DFT results

CoPtPd$_2$Si$_4$ (space group Pm) was studied in r2SCAN, where its volume equals 14.0 Å³ per atom.
Within rMS-RPBEl, CaPdBN (space group P4/nmm) ((110) biaxial strain, ε = +2%) (remark: doubtful) is found to have an energy relative to the unstrained cell of 8.986 meV/atom.
NiSeO3 (space group Pnma) (-4.5% biaxial strain in the (001) plane) was studied in PBEsol+DMFT (remark: not the ground state), where its largest lasting moment of a d shell in the paramagnet equals 1.879 μB and its largest instantaneous moment of a d shell equals 1.913 μB.
Mn2NbB4 (space group Immm) was studied in PET-OMat-S (machine-learned potential), where its formation energy equals -0.58 eV per atom.
Within r2SCAN, MnCoNi14 (space group Amm2) (-3.6% uniaxial strain along [010], other dimensions held) is found to have a magnetic moment of 0.96 μB per atom.
W$_3$GaC$_2$ (space group P6$_3$/mmc) was studied in r2SCAN, where its volume equals 12.4 Å³ per atom.
Within SevenNet-l3i5 (machine-learned potential), Mg$_4$Au$_3$Al (space group R$\bar{3}$m) is found to have an elastic constant C11 of 84.98 GPa, an elastic constant C12 of 71.42 GPa, an elastic constant C13 of 50.65 GPa, an elastic constant C33 of 93.77 GPa and an elastic constant C44 of 3.13 GPa.
GaInCr$_2$O$_8$ (space group P$\bar{3}$m1) was studied in PBEsol, where its lowest optical phonon at the zone centre (negative if imaginary) equals -36.79 cm⁻¹, its mean electronic relative permittivity equals 5.194 and its long-wavelength refractive index (mean over directions) equals 2.279.
B-V$_2$O$_5$ (space group C2/c) was studied in r2SCAN, where its volume equals 10.2 Å³ per atom. In experiments on V2O5 (Pmmn), the volume is 12.80 Å³/atom (292 K, diffraction).
Within G0W0+BSE, cubic NaTaO$_3$ (space group Pm$\bar{3}$m) is found to have a binding energy of the lowest direct exciton of 0.371 eV, an energy of the lowest bright exciton of 4.075 eV and a refractive index at 589 nm with excitons of 2.296.
HfCoGe (space group Pnma) (+4.5% biaxial strain in the (010) plane) was studied in AM05, where its theoretical band gap equals 0.00 eV.
La4Ni6Rh2SiGe7 (space group I-42m) was studied in r2SCAN, where its volume equals 17.3 Å³ per atom.